First-principles data

We ran GGA-PBE on ordered W₀.₅Mo₀.₅N (Pmm2, no. 25) (+2% biaxial strain in the (010) plane) and found that its electronic density of states near the Fermi level (within about 0.2 eV) is 0.560 states/eV per atom, its average electron speed at the Fermi level is 5.136 10⁵ m/s, its ΔE vs. the undeformed cell is 15.65 meV atom⁻¹ and its mean in-plane stress σ_∥ (positive = tensile) is 11.85 GPa.
When the rubidium indium aluminum oxide Rb₆InAlO₆ (Cm, no. 8) is calculated with SevenNet-l3i5 (machine-learned potential), the G_VRH is 8.79 GPa and the modulus of elasticity (Hill average) is 24.17 GPa.
We ran GGA-PBE on the lutetium yttrium nickel silicide LuYNi₄Si₄ (C2/m, no. 12) (-0.75% biaxial strain in the (001) plane) and found that its volume is 14.7 Å³/atom.
We ran r2SCAN meta-GGA on zinc-blende Si₀.₅Ge₀.₅ and found that its volume is 21.4 Å³/atom.
When Hf2Nb2CN3 (Pm) is calculated with GGA-PBEsol, the volume is 11.1 Å³/atom.
When W2Mo2Se7Te (P3m1) (-1.5% biaxial strain in the (0001) plane) is calculated with GFN1-xTB (tight binding), the m_e* is 0.73 mₑ.
We ran PBE+D3(BJ) on Al6P2As3Sb (Cm) (+0.8% uniaxial strain along [001]) and found that its theoretical electronic band gap is 1.34 eV.
We ran GGA-PBE on ordered Sn₀.₄Si₀.₁Ge₀.₅ (Imm2, no. 44) (+1.5% biaxial strain in the (001) plane) and found that its volume is 28.9 Å³/atom.
We ran PET-MAD-S 1.6 (machine-learned potential) on AuScZn₂ intermetallic (Fm3̄m, no. 225) and found that its volume is 16.1 Å³/atom.
We ran GGA-PBE on MoMnO4 (Cmmm) and found that its heat of formation is -1.81 eV atom⁻¹. When MoMnO4 (C2/m) is measured, the formation enthalpy is -1190 kJ/mol (298 K, thermochemical tables).
When rock-salt cadmium sulfide (Fm3̄m, no. 225) (+1.5% biaxial strain in the (001) plane) is calculated with r2SCAN meta-GGA (remark: without LO-TO splitting), the highest phonon wavenumber at q = 0 (without LO–TO splitting) is 167 cm⁻¹. As measured, CdS (F-43m) has a highest zone-centre phonon of 246 cm⁻¹ (film, 4.1 nm, 100 K, in situ resonant Raman).
When the strontium copper nickel arsenide SrCuNiAs₂ (I4̄m2, no. 119) (+2.25% biaxial strain in the (110) plane, other dimensions held) is calculated with PET-OMat-S (machine-learned potential), the ΔE vs. the undeformed cell is 8.138 meV atom⁻¹ and the mean in-plane stress σ_∥ (positive = tensile) is 2.952 GPa.
We ran PET-OMAD-S (machine-learned potential) on ordered Ta₀.₅Nb₀.₅C (P3̄m1, no. 164) and found that its B_0 is 286 GPa.
We ran SevenNet-l3i5 (machine-learned potential) on the lutetium indium gallium oxide Lu₂InGaO₆ (R3, no. 146) and found that its heat of formation is -2.63 eV atom⁻¹.
We ran r2SCAN meta-GGA on ordered Hf₀.₂₅Zr₀.₇₅O₂ (Pmm2, no. 25) (+1.5% biaxial strain in the (010) plane) and found that its volume is 11.5 Å³/atom.
We ran GFN1-xTB (tight binding) on a 2D slab of ordered Zr₀.₅Ti₀.₅Se₂ (-0.5% biaxial strain in its plane) and found that its theoretical electronic band gap is 0.00 eV.
When the titanium niobium nitride Ti₅Nb₂N₇ (C2/m, no. 12) (C2/m order with 48% unlike pairs) is calculated with GGA-PBEsol, the electronic density of states near the Fermi level (within about 0.4 eV) is 0.437 states/eV per atom.
When the tungsten molybdenum silicide W₂MoSi₆ (C222, no. 21) (-0.5% uniaxial strain along [001]) is calculated with MACE-MPA-0 (machine-learned potential), the ΔE vs. the undeformed cell is 0.430 meV atom⁻¹ and the uniaxial normal stress (compression negative) is -2.029 GPa.
When magnesium zirconate (R3c, no. 161) is calculated with r2SCAN meta-GGA, the volume is 11.5 Å³/atom.
We ran r2SCAN meta-GGA on beta-silicon nitride (P6₃/m, no. 176) (+1.5% biaxial strain in the (0001) plane, other dimensions held) and found that its theoretical direct band gap is 5.025 eV. In the lab, unstrained Si3N4 (c (cubic), Fd-3m) shows a band gap of 4.8 eV.
We ran GGA-PBEsol on NiO (Fm-3m) (on the lattice of MnO) and found that its average nearest-neighbor distance is 2.171 Å and its Ni-site bond length averaged over the 6 nearest neighbours is 2.171 Å.
We ran DFT-LDA on FeTeO₄ (Cmmm, no. 65) (remark: not the ground state) and found that its magnetic moment is 0.69 μB per atom.
We ran PET-MAD-S 1.6 (machine-learned potential) on Sr2HfTiO6 (P4/mmm) (-1.6% biaxial strain in the (001) plane) and found that its ΔE vs. the undeformed cell is 8.708 meV atom⁻¹ and its mean in-plane stress σ_∥ (positive = tensile) is -6.911 GPa.
We ran SevenNet-l3i5 (machine-learned potential) on L10 NiCu and found that its heat of formation is 0.03 eV atom⁻¹.